First-principles data

[PBE+D3(BJ)] VAsBr [P3m1], sheet, 1 layer (remark: doubtful): workfunction = 4.4 eV
[r2SCAN meta-GGA] CdZn5 [P-6m2], neutral Zn vacancy (site 3 of 3), 24-atom cell: average outward breathing displacement of the defect's nearest neighbours = -0.067 Å, maximum displacement of a host atom from its unrelaxed position = 0.134 Å
[HSE06@PBE] GaAl3N4 [Cm]: calculated direct gap Eg,dir = 4.853 eV; vs measured: Al0.75Ga0.25N (alloy, wurtzite, P63mc): band gap 5.25 eV (film, 300 K, deep-UV photoluminescence)
[GGA-PBE] rock-salt calcium selenide, (110)-oriented surface, 4.2 Å thick layer: ionization potential = 4.9 eV
[DFT-LDA] SnPbSTe [No. 160], (11-20)-oriented surface, 6.6 Å thick layer: CBM depth below vacuum = 4.3 eV
[rev-vdW-DF2] beta-CdH₂O₂, substitutional Ca impurity at the Cd site (Ca_Cd), substitution level 1/9: substitution energy = -4.5 eV
[r2SCAN meta-GGA] SnGeSi₆O₁₆ [No. 12]: harmonic mean of the directional hole effective masses = 1.305 m0
[GGA-PBE] Ti₂CoPtSi₂ [No. 11], (010)-oriented surface, 5.6 Å thick layer: workfunction = 4.3 eV
[PBE+D3] alpha-quartz silica [No. 154], (0001)-oriented surface, 7.3 Å thick layer: CBM depth below vacuum = 4.8 eV; vs measured: SiO2 (amorphous): electron affinity 0.9 eV (300 K, approximate)
[DFT-LDA] PbSnSe₂ [No. 129], (100)-oriented surface, 4.3 Å thick layer (remark: doubtful: it includes the strain energy of another functional's geometry): surface energy σ = 0.3 J/m²
[r2SCAN+rVV10] Ti₃Mo₅N₈ [No. 25]: density of states N(E) averaged over approximately EF ± 0.4 eV = 0.304 states/eV per atom
[DFT-LDA] GaAlN2 [R-3m], (11-20) surface, 4.4 Å film: workfunction = 4.7 eV
[SevenNet-0 (machine-learned potential)] Ge2SnN4 [Cc]: atomic volume = 13 Å3/atom
[GGA-PBE] Hg₂Mg₂S₃Se [No. 156]: calculated largest energy gap near the Fermi level = 0.527 eV, calculated highest occupied to lowest unoccupied eigenvalue gap = 0.527 eV
[GGA-PBE] TaWC [No. 156]: density of states N(E) averaged over approximately EF ± 0.2 eV = 0.323 states/eV per atom, mean magnitude of the group velocity on the Fermi surface = 6.818 10⁵ m/s
[DFT-LDA] Co2NiSi6 [I4/mmm], (100) surface, 3.8 Å film (remark: doubtful: it includes the strain energy of another functional's geometry): surface energy σ = 1.9 J/m²
[GGA-PBEsol] VTaC₂ [No. 123], neutral vacancy on the C sublattice (v_C) (next to 4 Ta and 2 V), 32-atom host supercell: density of states N(E) averaged over approximately EF ± 0.4 eV = 0.553 states/eV per atom
[GGA-PBE] Sr₂PdO₃ [No. 71], (100)-oriented surface, 3.6 Å thick layer: CBM depth below vacuum = 1.3 eV
[GGA-PBE] W₃Ge₂Si₄ [No. 42], neutral vacancy on the Si sublattice (V_Si) (next to 5 Si and 5 W), 27-atom host supercell: density of states N(E) averaged over approximately EF ± 0.4 eV = 0.333 states/eV per atom
[GGA-PBE] In₂AsSb [No. 156], neutral vacancy on the Sb sublattice (V_Sb), +1% biaxial (0001) strain, 36-atom supercell, elemental reference states (remark: doubtful): defect formation energy = 1.7 eV
[EAM (force field)] Cu₄Al₃ [No. 166]: Voigt–Reuss–Hill shear modulus = 25.46 GPa, Young's modulus (Voigt–Reuss–Hill average) = 69.36 GPa, C11 = 118.9 GPa, C12 = 65.57 GPa, C13 = 62.70 GPa, C33 = 136.3 GPa
[DFT-LDA] ZrTaN₂ [No. 12], (010)-oriented surface, 4.6 Å thick layer (remark: doubtful: it includes the strain energy of another functional's geometry): surface energy σ = 3.0 J/m²
[GGA-PBEsol] GeSiCSn [R3m], (11-20) surface, 3.7 Å film: ionization potential = 5.0 eV
[PET-MAD-S 1.6 (machine-learned potential)] In₂CTe [No. 160], (11-20)-oriented surface, 3.9 Å thick layer: surface energy σ = 0.4 J/m²